Simulation summary

ZrGeC₂ in P3m1 by PET-OMAD-S (machine-learned potential) → volume 14 Å³ per atom
CuSn₂GaO₄ in C2/m, +3% strain applied along the [001] axis by optB88-vdW → volume 15 Å³ per atom
NaSe in C2/m by vdW-DF-cx → volume 25 Å³ per atom
CuAu-ordered Ga₀.₅Al₀.₅As, at 2 GPa by PBEsol → volume 22 Å³ per atom
cubic BN, +1.2% strain applied along the [001] axis by PET-OMAD-S (machine-learned potential) → volume 6 Å³ per atom [lab value: unstrained BN (F-43m): volume 5.91 Å³/atom (diffraction)]
Ta₃C₂P in P6₃/mmc by HSE12s → volume 12 Å³ per atom
Al₇As₂Sb₅ in R3m, +2% strain applied along the [112̄0] axis by r2SCAN → volume 28 Å³ per atom
KNa₂Au₃P₂ in R3̄m by PET-OMAD-S (machine-learned potential) → volume 23 Å³ per atom
Mn₂Fe₂N in P4/mmm by r2SCAN → volume 12 Å³ per atom
NbMo₂ in P4/mmm by PBEsol → volume 16 Å³ per atom
WSi2 in Fddd by AM05 → volume 13 Å³ per atom [lab value: WSi2 (I4/mmm): volume 13.48 Å³/atom (diffraction)]
Rh₁₀SnPb in C2/m by HISS → volume 14 Å³ per atom
TaPt₂ in I4/mmm by LDA → volume 16 Å³ per atom [lab value: TaPt2 (Cmcm): volume 15.90 Å³/atom (diffraction)]
HfSe in P63/mmc by PBEsol → volume 19 Å³ per atom
Pd₈CuAu in Cmmm by r2SCAN → volume 15 Å³ per atom
fcc Y in Fm3̄m by LDA → volume 29 Å³ per atom [lab value: Y (P63/mmc): volume 33.18 Å³/atom (diffraction)]
NbMoS₃Se in P3m1, -0.75% strain applied along the [112̄0] axis by GFN1-xTB (tight binding) (remark: doubtful: it relaxed to a cell whose proportions differ from the given one's by over 8%) → volume 17 Å³ per atom
ordered BeS₀.₅Se₀.₅ in I4̄2d, at 8 GPa by SevenNet-l3i5 (machine-learned potential) → volume 15 Å³ per atom
Li₁₀N₃Br in P6̄m2, +2% (0001) biaxial strain by r2SCAN → volume 13 Å³ per atom
TaPt₃ in Pm3̄m by BLYP → volume 17 Å³ per atom [lab value: TaPt3 (Pmmn): volume 15.39 Å³/atom (diffraction)]
K₂AuBr₃Cl in Amm2 by MACE-MPA-0 (machine-learned potential) → volume 35 Å³ per atom
GaAl2BP4 in R3m, +1.2% biaxial strain in the (0001) plane by r2SCAN → volume 19 Å³ per atom
delta-WC by PBEsol → volume 10 Å³ per atom [lab value: volume 10.38 Å³/atom (300 K, diffraction)]
Al₄NAs₃ in Pmm2 by HSE06 → volume 19 Å³ per atom